1. Fe3ScO6 in Cm: r2SCAN+U bulk modulus 154 GPa
2. tetragonal Al4 Fe2 Te12 Zn3 in I-42m: HSE calculated least direct gap 1.33 eV, calculated band gap with spin-orbit coupling 1.18 eV
3. tetragonal Hf2 Mn1 Mo1 N2 in P4mm: r²SCAN bulk modulus 194 GPa
4. HfGaC in P4/nmm: r²SCAN volume 16 Å³/atom
5. cubic Be4 N2 Se1 in Fd-3m: r²SCAN net moment 0.0 μB/atom
6. rhombohedral La1 Mn1 O6 Rh1 Sr1 in R3: r2SCAN+U calculated least direct gap 0.50 eV
7. orthorhombic Ge1 Re8 W1 in Amm2: a learned potential, on a structure that the potential relaxed and DFT didn't volume by a learned potential, on a structure that it relaxed and DFT didn't 14.70 Å³ per atom, formation energy by a learned potential, on a structure that it relaxed and DFT didn't 0.083 eV per atom, energy above rivals by a learned potential, on a structure that it relaxed and DFT didn't 87 meV per atom
8. monoclinic Cu4 O1 in P2/m: r²SCAN largest atomic moment 0.58 μB, magnetisation 0.00 T, size of the spin polarisation at Fermi level 0.00 %, lead of parallel spins over the best other order -36.3 meV per magnetic atom
9. orthorhombic Al1 Ba1 Ni2 in Pmmn: r²SCAN net moment 0.0 μB/atom
10. tetragonal F1 O1 Pb1 Tl1 in P4/nmm: r2SCAN+rVV10 net moment 0.0 μB/atom
11. orthorhombic As1 Nb1 Ni1 in Pnma: GGA-PBEsol volume 14 Å³/atom
12. monoclinic Fe1 Li1 O6 Si2 in C2: r2SCAN+U volume 13 Å³/atom; vs experiment: Fe1 Li1 O6 Si2 (C2/c): volume = 10.39 Å³/atom (diffraction)